Crystal	Space group	Functional	Remark	Cell volume per atom [Å^3/atom]	expt.
HoRh	Pm-3m	HSE06+D3	-	18.4	volume = 19.44 Å³/atom (diffraction)
rocksalt hafnium monocarbide	Fm-3m, No. 225	PBEsol, at 300 K with vibrations, on the crystal relaxed again in that	-	12.3	-
3R-copper(I) chromite	-	PBE+D3	-	10.7	volume = 10.91 Å³/atom (diffraction)
tetragonal gadolinium dicarbide	-	HSEsol	-	14.1	-
CdCl2-type CoCl2	R-3m	HSE06	-	24.5	volume = 21.09 Å³/atom (diffraction)
chromium trifluoride	R-3c, No. 167	optB86b-vdW	-	11.5	-
zirconium(III) iodide	Pmmn, No. 59	vdW-DF-cx	-	36.7	ZrI3 (P63/mcm): volume = 37.78 Å³/atom (diffraction)
Co2FeSi	Fm-3m	MACE-MPA-0 (a learned potential that was trained on PBE), at its own relaxed structure and not DFT's	-	11.1	-
vacancy-ordered double perovskite rubidium hexabromotellurate(IV)	-	PBE0	-	36.9	-
sodium chlorate	P213, No. 198	LDA	-	12.9	volume = 14.12 Å³/atom (diffraction)
cesium copper niobium selenide Cs2CuNbSe4	Fddd, No. 70	PBEsol	-	32.5	volume = 33.39 Å³/atom (293 K, diffraction)
KCu4AsS4	P21	B3LYP	it relaxed far from the starting structure	22.3	volume = 19.65 Å³/atom (293 K, diffraction)
full-Heusler Ru2TiGe	-	MS2	-	13.7	-
monticellite (calcium magnesium orthosilicate)	-	r2SCANh	-	12.1	volume = 12.20 Å³/atom (diffraction)
dipotassium peroxide	Cmce, No. 64	r2SCAN+D3	-	18.4	volume = 19.10 Å³/atom (diffraction)
alpha-quartz-type gallium orthoarsenate	P3121, No. 152	HSE06+D3	-	13.5	volume = 13.63 Å³/atom (293 K, diffraction)
Rb(H2SeO3)(HSeO3)	P212121, No. 19	LAK	-	13.7	volume = 13.84 Å³/atom (diffraction)
ruthenium oxide	P42/mnm, No. 136	PBE	-	10.6	volume = 10.45 Å³/atom (diffraction)
alpha-quartz GeO2	P3121	r2SCAN+D4	-	13.3	volume = 13.53 Å³/atom (diffraction)
cubic uranium(IV) oxide	-	PBE	-	13.3	volume = 13.63 Å³/atom (diffraction)
caesium triborate	P212121, No. 19	HSE06+D3	-	13.3	volume = 13.49 Å³/atom (diffraction)
cubic Laves phase LaPt2	-	PBEsol	-	19.4	volume = 19.63 Å³/atom (diffraction)
AlB2-type vanadium diboride	P6/mmm, No. 191	r2SCAN-L	-	7.8	volume = 7.93 Å³/atom (295 K, diffraction)
K2Hg(CN)4	Fd-3m	optB88-vdW	-	23.6	volume = 23.61 Å³/atom (diffraction)
CsCdInTe3	C2/c	r2SCANh	-	41.1	volume = 39.58 Å³/atom (293 K, diffraction)
aluminium tungstate	Pbcn, No. 60	HSE06+D3	D3 may have made this false	15.1	-
pyrite-type rhodium diselenide	Pa-3, No. 205	r2SCAN0	-	18.4	volume = 17.84 Å³/atom (diffraction)
orthorhombic cesium lead tribromide	-	AM05	-	40.6	volume = 39.66 Å³/atom (293 K, diffraction)
pyrochlore yttrium dititanate	-	SCAN	-	11.7	volume = 11.70 Å³/atom (293 K, diffraction)
C15 GdFe2	Fd-3m, No. 227	MACE-MPA-0 (a learned potential that was trained on PBE), at its own relaxed structure and not DFT's	-	16.3	-
pyrochlore Sn2Ta2O7	-	PBEsol	-	13.6	volume = 13.08 Å³/atom (diffraction)
rutile zinc difluoride	-	r2SCAN-L	-	11.7	volume = 11.56 Å³/atom (diffraction)